Simulation summary

* AsLaPdRhSb (P4/nmm), under biaxial strain of -4.5% in the (001) plane: WC (remark: doubtful) electronic DOS in a window of about ±0.2 eV centered on the Fermi energy 0.453 states/eV per atom
* BRh3Ta (Pm-3m), using the HfRh3B cell parameters: LDA electronic DOS in a window of about ±0.2 eV centered on the Fermi energy 1.369 states/eV per atom
* beta-MnO2, under biaxial strain of +0.75% in the (001) plane: LDA electronic DOS in a window of about ±0.2 eV centered on the Fermi energy 0.258 states/eV per atom, highest spin magnetic moment among all atomic sites 2.605 μB; vs expt.: unstrained MnO2 (rutile, P42/mnm): ordered moment 2.34 μB (for Mn, neutron scattering)
* Hf3In3IrPd (P-6): BEEF-vdW electronic DOS in a window of about ±0.2 eV centered on the Fermi energy 0.418 states/eV per atom